Compound	Space group	Case	Method	Volume [Å³ per atom]	lab value
Ge5Si	Imm2	+0.75% biaxial strain in the (001) plane	LDA	22	-
zinc cadmium telluride ZnCdTe2	P-4m2, #115	-	MACE-MPA-0 (machine-learned potential)	33	-
cubic GaAs	-	-	GFN1-xTB (tight binding)	24	volume = 22.59 Å³/atom (diffraction)
B2NAs	P3m1	-	GFN1-xTB (tight binding)	12	-